DFT results

Task: estimate the DFT-PBE result for GaLaSe₃ (Imma) (remark: doubtful).
Answer: density of states within about 0.2 eV of the Fermi level 0.102 states/eV per atom

Task: estimate the PET-OMat-S (machine-learned potential) result for GaAlNP (P3m1).
Answer: bulk modulus 111 GPa

Task: estimate the DFT-PBEsol result for V₄HfSi₃ (I4/mcm).
Answer: formation energy -0.48 eV per atom

Q: What does DFT-PBEsol give for ZnMnS₂ (Cm) (under biaxial strain of +1.5% in the (010) plane)?
A: The lattice constant a is 6.585 Å, the lattice constant b is 3.762 Å, the lattice constant c is 6.770 Å, the density is 3.858 g/cm³, the mean distance to the nearest neighbour is 2.320 Å and the shortest distance from Mn to its first shell of neighbours is 2.313 Å.

Q: What does optB88-vdW give for HfSeTe (P3m1) (+3% uniaxial strain along [11-20])?
A: The density of states within about 0.2 eV of the Fermi level is 0.176 states/eV per atom.

Task: estimate the DFT-PBEsol result for VMo3C2 (Pc) (+2% biaxial strain in the (001) plane).
Answer: calculated band gap 0.00 eV

Task: estimate the DFT-PBEsol result for Al₃GaMg₂O₈ (Cm) (+1.5% uniaxial deformation along [010], cell otherwise fixed).
Answer: energy relative to the unstrained cell 1.739 meV/atom and uniaxial stress, positive in tension 4.072 GPa

Q: What does rev-vdW-DF2 give for ScInPI (P4mm)?
A: The volume is 30.0 Å³ per atom.

Q: What does DFT-PBE give for TaNb5N6 (Pmm2) (+2% uniaxial strain along [100], other dimensions held)?
A: The energy relative to the unstrained cell is 6.857 meV/atom and the uniaxial stress, positive in tension is 10.49 GPa.

Q: What does PBEsol+D3(BJ) give for Bi₃Sb (R3m) (under biaxial strain of +1.5% in the (0001) plane) (remark: without LO-TO splitting)?
A: The highest zone-center phonon frequency is 129 cm⁻¹.

Task: estimate the DFT-r2SCAN result for IrCS4 (P21/c).
Answer: density of states within about 0.4 eV of the Fermi level 0.121 states/eV per atom

Q: What does DFT-PBE give for VWO₄ (P2/c)?
A: The mean distance from the V site to its 6 nearest neighbours is 2.042 Å.

Q: What does DFT-PBE give for TiRbSSe (Pmm2) (at the lattice parameters of KTiSSe)?
A: The net magnetic moment is 0.25 μB per atom.

Task: estimate the vdW-DF-cx result for Fe9Ga2Al (I4/mmm).
Answer: net magnetic moment 1.56 μB per atom

Q: What does PBE+D3 give for AlGaIn₂O₆ (P-6m2) (under biaxial strain of -0.75% in the (0001) plane)?
A: The calculated band gap is 1.93 eV.

Q: What does PBE+D3 give for fluorite-type Al2Cu (Fm-3m) (at 10 GPa)?
A: The density of states within about 0.2 eV of the Fermi level is 0.268 states/eV per atom and the mean Fermi velocity is 11.59 10⁵ m/s.

Task: estimate the DFT-r2SCAN result for InLuLi₂O₄ (I-4m2).
Answer: lowest optical phonon at the zone centre (negative if imaginary) 83.99 cm⁻¹

Task: estimate the r2SCAN+rVV10 result for HfGe₂SiO₈ (Pm) (under biaxial strain of -1.6% in the (001) plane) (remark: doubtful: it includes the strain energy of another functional's geometry).
Answer: energy relative to the unstrained cell 3.400 meV/atom

Q: What does PET-OMat-S (machine-learned potential) give for Pt4Bi7Sb (R3) (+1.6% biaxial strain in the (0001) plane)?
A: The volume is 26.5 Å³ per atom.

Task: estimate the HSE03 result for BiPrTe₂Cl₂ (P4mm) (uniaxial strain ∥ [110]: +1%).
Answer: net magnetic moment 0.33 μB per atom

Task: estimate the GFN1-xTB (tight binding) result for GeBi₂Te₄ (R-3m) (remark: doubtful: it relaxed to a cell whose proportions differ from the given one's by over 8%).
Answer: volume 27.2 Å³ per atom
In the lab, it shows a volume of 29.61 Å³/atom (diffraction).

Task: estimate the MACE-MPA-0 (machine-learned potential) result for Al₂GaYN₄ (P3m1) (remark: doubtful: the cell is unstable against strain in DFT).
Answer: elastic constant C11 249.8 GPa, elastic constant C12 90.33 GPa, elastic constant C13 93.90 GPa, elastic constant C33 240.6 GPa and elastic constant C44 -112.6 GPa

Q: What does PET-OMat-S (machine-learned potential) give for TaSiC2 (P3m1)?
A: The volume is 12.4 Å³ per atom.

Task: estimate the DFT-r2SCAN result for CoFeCa₃O₆ (R-3c).
Answer: net magnetic moment 0.81 μB per atom

Q: What does DFT-PBEsol give for Y2AgO4 (I4/mmm) (at 8 GPa) (remark: doubtful)?
A: The density of states within about 0.2 eV of the Fermi level is 0.072 states/eV per atom.

Task: estimate the HSE06@PBE result for Al₂SiO₅ (C2/c).
Answer: calculated band gap 7.94 eV
In experiments on Al2SiO5 (Pnma), the band gap is 9.1 eV (single crystal, XPS valence edge plus core-level electron energy loss onset).

Task: estimate the DFT (LDA) result for PtNi3Si4 (Pm) (remark: doubtful: it includes the strain energy of another functional's geometry).
Answer: formation energy -0.61 eV per atom

Task: estimate the GFN1-xTB (tight binding) result for AlGaPAs (Pmm2) (under biaxial strain of +0.5% in the (001) plane).
Answer: energy relative to the unstrained cell 0.335 meV/atom and mean in-plane stress, positive in tension 0.463 GPa

Q: What does DFT-PBE give for SnSi₄Ge₁₁ (Pm) (under biaxial strain of +1% in the (010) plane)?
A: The energy relative to the unstrained cell is 2.153 meV/atom and the mean in-plane stress, positive in tension is 1.435 GPa.

Q: What does DFT-PBEsol give for Sn2CSi5 (Cmm2)?
A: The formation energy is 0.34 eV per atom.

Q: What does PW91 give for O3-lithium nickelate (under biaxial strain of -1.5% in the (0001) plane)?
A: The net magnetic moment is 0.25 μB per atom.

Q: What does MACE-MPA-0 (machine-learned potential) give for HfTaC2 (P2/m)?
A: The formation energy is -0.89 eV per atom.